| Compound | Symmetry | Case | Functional | Remark | Highest zone-center phonon frequency [cm⁻¹] | expt. |
|---|---|---|---|---|---|---|
| Ru$_{4}$RhAl$_{5}$ | P4/m, tetragonal | - | PBEsol | without LO-TO splitting | 357 | - |
| TiAgCu$_{4}$ | F-43m, cubic | - | HSE06 | without LO-TO splitting | 341 | - |
| Ba$_{3}$Ti$_{2}$Se$_{6}$ | I4/mmm, tetragonal | - | MACE-MPA-0 (machine-learned potential) | without LO-TO splitting | 244 | - |
| Zr$_{3}$AgZn$_{2}$ | P4/mmm, tetragonal | +1.6% biaxial strain in the (001) plane | PET-MAD-S 1.6 (machine-learned potential) | without LO-TO splitting | 185 | - |
| ordered AlP$_{0.75}$Sb$_{0.25}$ | P3m1, trigonal | on the lattice of Ga4P3Sb | GFN1-xTB (tight binding) | without LO-TO splitting | 400 | - |
| NaLi$_{2}$Zr$_{3}$Rh$_{3}$Sn$_{3}$ | Imm2, orthorhombic | at 6 GPa | r2SCAN | without LO-TO splitting | 411 | - |
| cadmium(II) telluride (CdTe) | - | +3.38% shear strain between [001] and [110] | PBEsol | without LO-TO splitting | 142 | unstrained CdTe (F-43m): highest zone-centre phonon = 141 cm⁻¹ (Raman scattering) |
| BaCoAsO$_{6}$ | P312, trigonal | on the lattice of BaRhAsO6 | r2SCAN | without LO-TO splitting | 689 | - |
| CdBeSe$_{2}$ | Cm, monoclinic | - | r2SCAN | without LO-TO splitting | 495 | - |
| MgZnSSe | P4/mmm | - | HSE06 | without LO-TO splitting | 257 | - |
| HfCo$_{2}$Au | P4/mmm, tetragonal | - | PBEsol | without LO-TO splitting | 251 | - |
| Ni$_{5}$AuSn$_{6}$ | R-3, rhombohedral | -2.25% biaxial strain in the (0001) plane, other dimensions held | SevenNet-l3i5 (machine-learned potential) | without LO-TO splitting | 252 | - |
| Ir$_{2}$CuAl | P4mm, tetragonal | - | PBEsol | without LO-TO splitting | 341 | - |
| NaRuO$_{3}$ | P2$_{1}$/m, monoclinic | - | MACE-MPA-0 (machine-learned potential) | without LO-TO splitting | 774 | - |
| LuS$_{2}$ | C2/m, monoclinic | - | PBEsol | without LO-TO splitting | 509 | - |
| Ca$_{2}$Cu$_{2}$AsSb | P-6m2, hexagonal | - | r2SCAN | without LO-TO splitting | 238 | - |
| Ca$_{2}$HfVN$_{4}$ | P2/m, monoclinic | - | PBEsol | without LO-TO splitting | 668 | - |
| PtPdSi | F-43m, cubic | - | MACE-MPA-0 (machine-learned potential) | without LO-TO splitting | 296 | - |
| CsRb3Br8 | Cm | - | PBEsol | without LO-TO splitting | 214 | - |
| KMnSe$_{2}$ | I-4m2, tetragonal | on the lattice of KMnTe2 | r2SCAN | doubtful: it relaxed to a cell whose proportions differ from the given one's by over 8%; without LO-TO splitting | 200 | - |
| ZnAl$_{2}$GeN$_{4}$ | Pm, monoclinic | - | r2SCAN | without LO-TO splitting | 823 | - |
| TiFeNiAl | F-43m, cubic | +3% biaxial strain in the (001) plane | PET-OMat-S (machine-learned potential) | without LO-TO splitting | 351 | - |
| BaPt$_{4}$Cd | F-43m, cubic | on the lattice of BaPt4In | PBEsol | without LO-TO splitting | 202 | - |
| Sr$_{4}$GeSe$_{5}$ | I4, tetragonal | on the lattice of Ca4GeSe5 | HSE06 | without LO-TO splitting | 203 | - |